Computed values

When tetragonal CrB is calculated with r2SCAN, the density of states N(E) averaged over approximately E_F ± 0.2 eV is 0.480 states/eV per atom. We ran r2SCAN on rock-salt FeO (R-3m starting geometry) and found that its density of states N(E) averaged over approximately E_F ± 0.2 eV is 0.638 states/eV per atom, its spin polarization near the Fermi level is -99.63 % and its maximum local spin moment is 3.684 μB. Experiment gives it an ordered moment of 4.03 μB (for Fe, for the composition Fe₀.₉₉O, at 8 K, by neutron diffraction, on a powder). When TiReS4 [P-6m2] (at 2 GPa) is calculated with LDA, the density of states N(E) averaged over approximately E_F ± 0.2 eV is 0.758 states/eV per atom and the maximum local spin moment is 0.000 μB. We ran PBE on tetrataenite (NiFe) (-3% uniaxial strain parallel to [110]) and found that its density of states N(E) averaged over approximately E_F ± 0.2 eV is 0.621 states/eV per atom, its mean carrier speed at the Fermi energy is 4.584 10⁵ m/s, its spin polarization near the Fermi level is -25.93 %, its maximum local spin moment is 2.536 μB, its E_strain is 3.612 meV per atom and its uniaxial stress σ (positive in tension) is -3.212 GPa. Experiment gives unstrained NiFe (alloy, Fm-3m) an ordered moment of 2.6 μB (for Fe, neutron diffuse scattering). We ran PBEsol on Sb3Al2N2P3 [R3m, #160] (at 2.5 GPa) and found that its density of states N(E) averaged over approximately E_F ± 0.2 eV is 0.281 states/eV per atom. We ran PBEsol on Ti3WSi2Ge2 [Pm, #6] and found that its density of states N(E) averaged over approximately E_F ± 0.2 eV is 0.523 states/eV per atom. We ran PBEsol on CrWB8 [C2/m, #12] ((010) plane strained biaxially by +1.6%) and found that its density of states N(E) averaged over approximately E_F ± 0.2 eV is 0.107 states/eV per atom, its E_strain is 9.861 meV per atom and its mean biaxial stress (tension positive) is 12.26 GPa. When MoHfN2 [P-6m2, #187] is calculated with PBEsol, the density of states N(E) averaged over approximately E_F ± 0.2 eV is 0.283 states/eV per atom and the mean carrier speed at the Fermi energy is 2.383 10⁵ m/s. We ran PW91 on Al6NbTa [C2/m, #12] (at 4 GPa) and found that its density of states N(E) averaged over approximately E_F ± 0.2 eV is 0.129 states/eV per atom. When Cu3PTe4 [I-42m] (+1% biaxial strain in the (100) plane) is calculated with r2SCAN, the density of states N(E) averaged over approximately E_F ± 0.2 eV is 0.159 states/eV per atom, the E_strain is 1.086 meV per atom and the mean biaxial stress (tension positive) is 0.695 GPa. We ran PBE on GaSc3Si [Pm-3m, #221] (remark: doubtful) and found that its density of states N(E) averaged over approximately E_F ± 0.2 eV is 0.653 states/eV per atom. When AlNbN2 [P3m1, #156] is calculated with LDA, the density of states N(E) averaged over approximately E_F ± 0.2 eV is 0.439 states/eV per atom and the mean carrier speed at the Fermi energy is 3.048 10⁵ m/s. When L10 NiPt [P4/mmm, #123] (at 4 GPa) is calculated with WC, the density of states N(E) averaged over approximately E_F ± 0.2 eV is 1.915 states/eV per atom. When NiSe [P42/mmc] (-3% uniaxial strain along [001]) is calculated with r2SCAN (remark: doubtful: the average over energy may be far from the value at the Fermi level itself, and can even change the other way), the density of states N(E) averaged over approximately E_F ± 0.2 eV is 0.212 states/eV per atom. We ran PBE on Fe3Co2Ni [P-3m1] and found that its density of states N(E) averaged over approximately E_F ± 0.2 eV is 1.237 states/eV per atom, its spin polarization near the Fermi level is -75.22 % and its maximum local spin moment is 2.789 μB. When Mo2WTa2 [Fmmm, #69] (+1.6% strain along the [001] axis, no transverse cell relaxation) is calculated with PBEsol, the density of states N(E) averaged over approximately E_F ± 0.2 eV is 0.562 states/eV per atom, the E_strain is 4.808 meV per atom and the uniaxial stress σ (positive in tension) is 6.000 GPa. When VTiHfN3 [P3m1, #156] is calculated with r2SCAN, the density of states N(E) averaged over approximately E_F ± 0.2 eV is 0.472 states/eV per atom. When Pt4Pd2GeSi2 [Immm] (+3% uniaxial strain along [010]) is calculated with PBE, the density of states N(E) averaged over approximately E_F ± 0.2 eV is 0.337 states/eV per atom, the E_strain is 4.965 meV per atom and the uniaxial stress σ (positive in tension) is 3.201 GPa. We ran PBE+D3(BJ) on InAgSSe [P3m1, #156] (same cell size and shape as AuInSSe) (remark: doubtful: the k-mesh, or the interpolation on it, may be too coarse) and found that its density of states N(E) averaged over approximately E_F ± 0.2 eV is 0.257 states/eV per atom. We ran WC on W2VCN2 [P3m1, #156] (same cell size and shape as NbW2CN2) and found that its density of states N(E) averaged over approximately E_F ± 0.2 eV is 0.383 states/eV per atom. We ran LDA+SOC on LaPt3B [P6/mmm] (-0.8% biaxial strain in the (0001) plane) and found that its density of states N(E) averaged over approximately E_F ± 0.2 eV is 0.421 states/eV per atom. We ran LDA on BiZnPbI [P-6m2, #187] and found that its density of states N(E) averaged over approximately E_F ± 0.2 eV is 0.273 states/eV per atom. When A15 V3Si [Pm-3n] (at 8 GPa) is calculated with r2SCAN, the density of states N(E) averaged over approximately E_F ± 0.2 eV is 1.419 states/eV per atom. We ran r²SCAN+rVV10 on AgIr [Cmmm, #65] (same cell size and shape as IrCu) and found that its density of states N(E) averaged over approximately E_F ± 0.2 eV is 0.891 states/eV per atom and its mean carrier speed at the Fermi energy is 4.811 10⁵ m/s.